Calculated properties

When diamond-cubic Ge (space group Fd-3m) is calculated with Tersoff (force field), the volume is 23 Å³/atom. As measured, it has a volume of 22.63 Å³/atom (diffraction).
When Co6FeMn (space group Fm-3m) is calculated with PBE, the ρ_calc is 8.670 g/cc, the mean distance to the closest neighbouring atom is 2.505 Å, the a-axis length is 7.086 Å and the Co-site bond length averaged over the 12 nearest neighbours is 2.505 Å.
We ran PBE on BiLiCs2Cl6 (space group P4/mmm) and found that its volume is 33 Å³/atom.
When PdNiLi4As4 (space group C2/m) (under biaxial strain of +1% in the (001) plane) is calculated with rSCAN, the calculated bandgap is 0.0 eV.